Computed values

Q: What does GGA-PBEsol give for zinc-blende InP (space group F-43m)?
A: The volume is 25.4 Å³ per atom.
Measurements on it find a volume of 25.27 Å³/atom (diffraction).

Task: estimate the GGA-PBEsol result for NaH (space group Fm-3m).
Answer: shear modulus (Hill average) 20.43 GPa, Young's modulus (Hill average) 47.79 GPa, elastic constant C11 47.76 GPa, elastic constant C12 12.28 GPa and elastic constant C44 22.45 GPa

Task: estimate the PET-OMAD-S (machine-learned potential) result for MoTaW₂ (space group P4/mmm).
Answer: shear modulus (Hill average) 93.55 GPa, Young's modulus (Hill average) 250.4 GPa, elastic constant C11 378.9 GPa, elastic constant C12 206.0 GPa, elastic constant C13 188.8 GPa and elastic constant C33 396.0 GPa

Q: What does r²SCAN+rVV10 give for LiBGeO₄ (space group I4̄)?
A: The electron effective mass is 0.58 electron masses.

Q: What does TPSS give for InGaN2 (space group P3m1) (-3% biaxial strain in the (0001) plane, other dimensions held)?
A: The calculated band gap is 0.36 eV.
In the lab, In0.5Ga0.5N (alloy, wurtzite, P63mc) shows a band gap of 1.75 eV (film, 295 K, optical absorption).

Task: estimate the GGA-PBEsol result for half-Heusler ZrRuSb (remark: without LO-TO splitting).
Answer: highest zone-center phonon 187 cm⁻¹

Task: estimate the GW (G0W0@PBE) result for AlBNP (space group P3m1) (at 2 GPa).
Answer: calculated band gap 2.05 eV

Q: What does r²SCAN give for Heusler ZrNi2Ga (space group Fm-3m)?
A: The density of states within about 0.2 eV of the Fermi level is 0.761 states/eV per atom and the mean Fermi velocity is 3.416 10⁵ m/s.